Crystal  Symmetry  System  Theory  Remark  Result  experiment
strontium iron rhenium oxide(100) surface  I4/m  11.0 Å thick film  r2SCAN+rVV10  doubtful  ionization energy 3.96 eV  -
intermetallic Au3Al2  R-3m  V_Au[0] (12-fold site), 35-atom supercell  r2SCAN  -  mean radial shift ⟨Δr⟩ of the defect's first neighbours (negative if inward) -0.012 Å; maximum displacement of a host atom from its unrelaxed position 0.151 Å  -
PtAlO4  I41md  neutral Pt-on-Al antisite, 24-atom cell  r2SCAN  -  mean radial shift ⟨Δr⟩ of the defect's first neighbours (negative if inward) 0.052 Å; maximum displacement of a host atom from its unrelaxed position 0.067 Å  -
KZrSe2F  P21/m  -  HLE16  doubtful  effective mass of electrons 1.11 m_0  -
tantalum niobium oxide TaNbO5  Cc  V_O[0] (site 5 of 5), 28-atom supercell  PBEsol  -  maximum spin magnetic moment on a single atom 0.307 Bohr magnetons  -
cuprite (red copper oxide)  -  Rh_Cu, substitution level 1/16  DD-RSH-CAM  -  calculated width of the largest electronic gap close to EF 1.689 eV; calculated energy of the lowest unoccupied state relative to the highest occupied state 1.689 eV  undoped Cu2O (Pn-3m): band gap = 2.1 eV (298 K)
intermetallic Ru2Pt2NiAl5(110) surface  P4/mmm  6.4 Å thick film  PBEsol  -  vacuum work function 4.83 eV  -
Hf3S2Te4  P3m1  -  LDA  doubtful  mean density of states in a window of roughly ±0.4 eV centred on EF 0.250 states/eV per atom  -
nickel trialuminide  Pmmm  Ge_Al (next to 10 Al and 2 Ni), substitution level 1/24  r2SCAN  -  substitution energy 0.60 eV  -
CaLa2CBi  P4/mmm  neutral C vacancy, 30-atom cell  r2SCAN  -  mean density of states in a window of roughly ±0.4 eV centred on EF 0.650 states/eV per atom  -
ordered In0.5Ga0.5N  Amm2  V_Ga[0] (site 2 of 2), 32-atom supercell  HISS  -  calculated width of the largest electronic gap close to EF 1.187 eV; calculated energy of the lowest unoccupied state relative to the highest occupied state 1.187 eV; cell spin magnetic moment 3 Bohr magnetons; maximum spin magnetic moment on a single atom 0.778 Bohr magnetons  In0.5Ga0.5N (alloy, wurtzite, P63mc): band gap = 1.75 eV (film, 295 K, optical absorption)
scandium titanium silicide ScTiSi  -  thin (001)-oriented layer, ≈7-Å-thick layer with the outermost Sc substituted by Zr, indices in the ordered crystal's lattice basis  HSEsol  -  vacuum work function 3.27 eV  -
yttrium gold oxide YAuO2  R-3m  (10-10) face, 10.2 Å thick film  HISS  -  vacuum work function 4.97 eV  -
magnesium cobalt nickel nitride MgCoNi2N  P4/mmm  V_Co[0], 30-atom host supercell, chemical potentials taken from the elemental phases  r2SCAN  -  formation energy E_f 0.61 eV  -
titanium vanadium oxide TiVO4  C2221  (110) face, 13.8 Å thick film  PBEsol  -  mean density of states in a window of roughly ±0.2 eV centred on EF 0.278 states/eV per atom; spin polarisation near the Fermi level 75.28 %; maximum spin magnetic moment on a single atom 1.027 Bohr magnetons  -
rubidium chloride RbCl2  I4/mmm  (100) face, 11.2 Å thick film  r2SCAN  -  surface energy per unit area 0.30 J m-2  -